Crystal  Symmetry  Case  Method  Remark  Result  expt.
MgZrPt$_{2}$Zn$_{2}$  P$\bar{3}$m1  -  r2SCAN  -  electric field gradient V$_{zz}$ at Pt 28.9 ×10²¹ V/m²; asymmetry parameter of the electric field gradient at Pt 0.00  -
LaBiS3  P21/m  -  HSE06 with spin–orbit coupling  -  intrinsic electrical conductivity divided by the relaxation time at 600 K 1.7e-05 ×10¹⁸ per Ω m s  -
Sr$_{3}$Sc$_{2}$IrO$_{9}$  P$\bar{3}$m1  -  r2SCAN with spin–orbit coupling  -  orbital contribution to the Ir magnetic moment with spins oriented along [0.35 0.70 1] -0.027 μB; orbital contribution to the Ir magnetic moment with spins oriented along [0.50 1 −0.35] -0.022 μB  -
AcMnPtO$_{6}$  P312  -  HSE06  -  theoretical bandgap 0.54 eV  -
Pd$_{3}$Se$_{2}$  R32  -  r2SCAN  -  single-axis rms displacement u$_{rms}$ (Pd, 298 K) 0.088 angstrom; single-axis rms displacement u$_{rms}$ (Se, 298 K) 0.083 angstrom  -
Zn(V$_{0.25}$Rh$_{0.75}$)$_{2}$O$_{4}$  Fd$\bar{3}$m  random alloy  r2SCAN+U  -  mixing enthalpy -2.1 meV/atom; enthalpic interaction parameter -0.039 eV per shared site; net spin moment m$_{s}$ 0.00 μB per atom; density ρ 6.71 g/cm^3; relative volume deviation from Vegard's law -0.1 %  -
SiC  P3m1  -  r2SCAN  signs depend on the cell's orientation  r$_{22}$^el 0.46 pm/V; r$_{33}$^el -0.87 pm/V  -
NbAs (001) (I4$_{1}$md)/ZnSe (100) (F$\bar{4}$3m)  -  -  r2SCAN+rVV10  this method failed a lab check: work of separation  ideal work of separation (W$_{sep}$) 0.40 J m⁻²  -
Sr$_{4}$SbNTe  Cmcm  -  r2SCAN with spin–orbit coupling  The undoped crystal's own electrons and holes change the coefficient by 10 μV/K or more up to 10¹⁹ per cm³ at 900 K, and the second set's often at heavier doping and lower temperature too. Those values hang on the gap, and on giving electrons and holes the same relaxation time. r2SCAN usually makes a gap too narrow. HSE06 gives these bands a gap of 1.09 eV  intrinsic carrier conc. (T = 300 K) 1.2e+13 cm⁻³  -
WCoPt  Imm2  -  r2SCAN  -  asymmetry parameter of the electric field gradient at W 0.09  -
V3AuN  Cmmm, no. 65  -  r2SCAN  -  electric field gradient V$_{zz}$ at Au 7.13 ×10²¹ V/m²; asymmetry parameter of the electric field gradient at Au 0.90; magnitude of e²qQ/h at the Au site 94.4 MHz; max. NQR freq. (Au) 53.2 MHz  -
a-La$_{0.2}$Al$_{0.2}$O$_{0.6}$  -  interstitial gold atom (Au$_\text{i}$), ⟨…⟩ over sites  HSE06  this method missed its lab check; a learned potential made the glass; often inside a band  +1 → +2 charge transition level above the valence band top, atoms fixed in the relaxed structure of charge state +1 -0.31 eV; energy separation from the vertical +1 → +2 level up to the conduction band edge 5.56 eV  -
RbHgFe$_{2}$Cl$_{8}$  C2/m  -  r2SCAN+U+rVV10  -  magnitude of e²qQ/h at the Hg site 78.3 MHz; max. NQR freq. (Hg) 41.6 MHz  -
BaFeAgP  P4/nmm  -  r2SCAN with spin–orbit coupling  -  magnetic anisotropy constant K 0.25 MJ/m³; magnetocrystalline anisotropy energy 0.14 meV per magnetic atom  -
Sr8Bi5Te  I-4  -  r2SCAN+rVV10  -  D(E$_{F}$) with spin-orbit interaction 0.38 per eV per atom  -
MnCu$_{5}$Zn$_{6}$  Immm  -  r2SCAN with spin–orbit coupling  -  magnetic anisotropy constant K 0.020 MJ/m³; magnetocrystalline anisotropy energy 0.019 meV per magnetic atom; anisotropy field 0.17 T; dimensionless magnetic hardness (κ) 0.54  -
Ag2SnSe2S  Cmc21  -  GW (G₀W₀@HSE06)  -  theoretical E$_{g}$ (direct) 1.27 eV; theoretical band gap with SOC 1.22 eV; theoretical lowest direct bandgap including spin-orbit interaction 1.25 eV  -
Sr$_{2}$InGaS$_{5}$  Cmc2$_{1}$  -  r2SCAN  -  polaron effective mass m$_{p}$* (holes) 3.4 mₑ  -
MgZrAu$_{2}$  P4/mmm  -  r2SCAN  -  electric field gradient V$_{zz}$ at Au -6.31 ×10²¹ V/m²; asymmetry parameter of the electric field gradient at Au 0.00; magnitude of e²qQ/h at the Au site 83.5 MHz; max. NQR freq. (Au) 41.8 MHz  -
Ca$_{2}$Pt$_{4}$Ga$_{3}$Sn  P$\bar{4}$m2  -  r2SCAN  -  C$_{66}$ 43.6 GPa  -
TiFe$_{3}$Ni$_{12}$  P4/mmm  -  r2SCAN with spin–orbit coupling  -  magnetic anisotropy constant K -0.17 MJ/m³; magnetocrystalline anisotropy energy -0.019 meV per magnetic atom  -
PtS2  R-3m  -  r2SCAN+rVV10 and r2SCAN  -  polaron effective mass m$_{p}$* (holes) 1.3 mₑ  -
Na$_{2}$LaNpS$_{4}$  P2/m  -  r2SCAN  -  3p-projected electron count per S site in the occupied bands 4.8; sulfur 3p band centre (filled states only, valence band top at zero) -3.16 eV  -
zinc monosulfide  P6$_{3}$mc  electrons  HSE06 with spin–orbit coupling  -  Seebeck coefficient α for a doping density of 1e+18/cm³ at 900 K -431 uV/K; Seebeck coefficient α for a doping density of 1e+19/cm³ at 900 K -239 uV/K; Seebeck coefficient α for a doping density of 1e+20/cm³ at 900 K -85 uV/K  -
TlBiHgF$_{6}$  P$\bar{3}$1c  -  r2SCAN  -  electric field gradient V$_{zz}$ at Tl 1.83 ×10²¹ V/m²  -
cerium(III) oxychloride  P4/nmm  -  HSE06  -  theoretical bandgap 3.23 eV  band gap 3.05 eV (optical)
chalcopyrite copper aluminum selenide  -  -  r2SCAN  signs depend on the cell's orientation  r$_{41}$^el -0.16 pm/V; r$_{63}$^el -0.16 pm/V  -
C15 ZrMo$_{2}$  Fd$\bar{3}$m  neutral zirconium-site vacancy (VZr), Zr-rich conditions  r2SCAN  ends as Mo on Zr's site beside a vacancy of Mo  ΔE$_{f}$ 4.90 eV  -
Fe$_{2}$Rh$_{9}$Ir  P4/mmm  -  r2SCAN with spin–orbit coupling  -  magnetic anisotropy constant K -2.26 MJ/m³; magnetocrystalline anisotropy energy -1.2 meV per magnetic atom  -
La2Cu3AuAl4  P-4m2  197Au Mössbauer spectrum  r2SCAN  -  gold quadrupole splitting Δ -1.29 mm/s; electric field gradient V$_{zz}$ at Au -12.2 ×10²¹ V/m²; asymmetry parameter of the electric field gradient at Au 0.00  -
TaNbMn$_{2}$  P4/mmm  -  r2SCAN  -  energy above the hull (EAH) 33 meV/atom  -
Sc$_{4}$Pt$_{2}$AgAu  R$\bar{3}$m  197Au Mössbauer spectrum  r2SCAN  -  gold quadrupole splitting Δ 0.15 mm/s; electric field gradient V$_{zz}$ at Au 1.42 ×10²¹ V/m²; asymmetry parameter of the electric field gradient at Au 0.00  -